First-principles data

HSE06+D3 run on PtSn2S3Se3 (space group P3m1), under uniaxial strain of +1% in the [1-100] direction, other dimensions fixed finished: calculated E_g^dir = 1.950 eV, strain energy per atom = 0.953 meV/atom, uniaxial normal stress (compression negative) = 1.378 GPa
rVV10 run on C34H26 (space group P-1), at 1 GPa finished: volume = 8.8 Å³/atom; vs experiment: C34H26 (P-1) at ambient pressure: volume 10.18 Å³/atom (293 K, diffraction)
SOGGA run on Co4FeNi5 (space group P4/mmm), same cell size and shape as Mn5FeCo4 finished: calculated VBM–CBM gap = 0.00 eV
PBEsol run on Mn2SeTe (space group P3m1) (remark: not the ground state) finished: transverse wave speed c_T in a polycrystalline solid = 1.490 km/s, θ_D from the mean sound velocity = 166.2 K
r2SCAN run on AuPd3Ta4 (space group Pm), +1% (100) biaxial strain finished: largest Au–ligand distance in the first coordination shell = 2.815 Å
r2SCAN run on Cd3Zn2SSe4 (space group Imm2) finished: volume = 25.6 Å³/atom
r2SCAN run on Ba5Sb2OSe (space group P4/mmm) finished: bulk modulus B_0 = 37 GPa
PBEsol+DMFT run on AlIn2TiO6 (space group R3), +2% biaxial strain in (0001), no Poisson relaxation finished: largest lasting magnetic moment of any d shell in the paramagnetic regime = 0.958 Bohr magnetons, maximum instantaneous local moment of a d shell = 1.331 Bohr magnetons
PBEsol run on MgGeTeO6 (space group P312) (remark: without LO-TO splitting) finished: highest Γ-point phonon frequency = 689 cm^-1
PBEsol run on FeCeSi (space group P4/nmm) finished: largest atomic spin magnetic moment = 0.185 Bohr magnetons
r2SCAN run on Ru7Ge3Si (space group P-6m2) finished: calculated VBM–CBM gap = 0.00 eV
N12 run on Ti5Si (space group Cmmm), at 5 GPa (remark: doubtful: it relaxed to a cell whose proportions differ from the given one's by over 8%) finished: volume = 15.0 Å³/atom
HSE06 run on Na2CdCl4 (space group C2/m) (remark: doubtful: it includes the strain energy of another functional's geometry) finished: formation energy = -1.56 eV per atom
PBEsol run on Sc3GaAl2N6 (space group Cm), +0.8% uniaxial strain along [001] finished: harmonic mean of the directional hole effective masses = 0.573 m_0, strain energy per atom = 0.553 meV/atom, uniaxial normal stress (compression negative) = 1.982 GPa
HSE06 run on Al5Zn (space group Cmmm), same cell size and shape as ZnGa5 finished: calculated VBM–CBM gap = 0.00 eV
PBEsol run on Cd2Ge3O8 (space group C2/m) finished: Voigt–Reuss–Hill shear modulus = 51.80 GPa, Hill Young's modulus E_H = 139.8 GPa, Hill-averaged Poisson ratio = 0.349, polycrystalline longitudinal sound velocity = 5.930 km/s, transverse wave speed c_T in a polycrystalline solid = 2.854 km/s